CdPbSeTe [P3m1, No. 156]
functional: SCAN+rVV10
calculated smallest valence-to-conduction band gap at the same k-point: 1.333 eV

CsTaOBrCl3 [P1, No. 1]
functional: PBEsol
calculated smallest valence-to-conduction band gap at the same k-point: 2.578 eV

In2AlGaB2N6 [P1, No. 1], at 3 GPa
functional: PBEsol
calculated smallest valence-to-conduction band gap at the same k-point: 2.028 eV

two-layer pseudowollastonite (calcium metasilicate), uniaxially strained by +1.2% along [001]
functional: r²SCAN+D3(BJ)-ATM
calculated smallest valence-to-conduction band gap at the same k-point: 5.465 eV

LaPbSbO6 [P312], at 5 GPa
functional: HSE06
calculated smallest valence-to-conduction band gap at the same k-point: 3.985 eV

Al6P5As [C222, No. 21]
functional: WC
calculated smallest valence-to-conduction band gap at the same k-point: 1.385 eV

Cd6ZnSe3Te4 [R3m, No. 160]
functional: HSE06
calculated smallest valence-to-conduction band gap at the same k-point: 1.053 eV

tetragonal strontium molybdate, biaxially strained by +1.5% in the (001) plane
functional: sX-LDA
calculated smallest valence-to-conduction band gap at the same k-point: 5.031 eV

B1 aluminum nitride, shear strain of +2.4% between the [110] and [001] directions
functional: HSE06
calculated smallest valence-to-conduction band gap at the same k-point: 7.143 eV
expt.: AlN (F-43m): smallest direct gap = 5.93 eV (film, spectroscopic ellipsometry)

In2AlGaSe4 [P1]
functional: sX-LDA
calculated smallest valence-to-conduction band gap at the same k-point: 1.114 eV

strontium metatantalate [P4/mmm, No. 123]
functional: r2SCAN
calculated smallest valence-to-conduction band gap at the same k-point: 3.218 eV
expt.: SrTa2O6 (orthorhombic, Pnma): band gap = 4.4 eV

HgBiOSe [C2, No. 5]
functional: B1WC
calculated smallest valence-to-conduction band gap at the same k-point: 2.264 eV